DFT results

Compound, Space group, Theory, Result, lab value
Tl₃PaPu₂S₆, C2/m, r²SCAN+rVV10, largest on-site spin moment (sphere-integrated) 4.96 Bohr magnetons, -
Ba4Mn3TiO12, R-3m, r²SCAN+U, largest on-site spin moment (sphere-integrated) 2.59 Bohr magnetons, -
Tl₄U₃PuO₁₂, C2/m, r²SCAN+U, largest on-site spin moment (sphere-integrated) 3.58 Bohr magnetons, -
CsLiMnS2, I-4m2, r²SCAN, largest on-site spin moment (sphere-integrated) 4.10 Bohr magnetons, -
Mn₃B₇O₁₃F boracite, -, r²SCAN+U, "largest on-site spin moment (sphere-integrated) 4.23 Bohr magnetons; splitting between spin-up and spin-down bands averaged over the top 1 eV of filled states 0.011 eV; average spin splitting within 1 eV above the conduction band minimum 0.010 eV; altermagnetic stabilisation energy, min E_other − min EAM 0.3 meV per magnetic atom", -
K₂NiP₂O₆, R3̄m, r²SCAN+U, largest on-site spin moment (sphere-integrated) 1.76 Bohr magnetons, -
K₂RuO₄ (potassium ruthenate(VI)), Pnma, r²SCAN, "largest on-site spin moment (sphere-integrated) 0.79 Bohr magnetons; altermagnetic stabilisation energy, min E_other − min EAM -2.7 meV per magnetic atom", -
MnWO₄ (manganese tungsten oxide), Cmcm, r²SCAN+U, "largest on-site spin moment (sphere-integrated) 4.20 Bohr magnetons; altermagnetic stabilisation energy, min E_other − min EAM -1.8 meV per magnetic atom", "MnWO4 (P2/c): ordered moment 4.6 μB (for Mn, at a low temperature, by neutron powder diffraction, on a polycrystal)"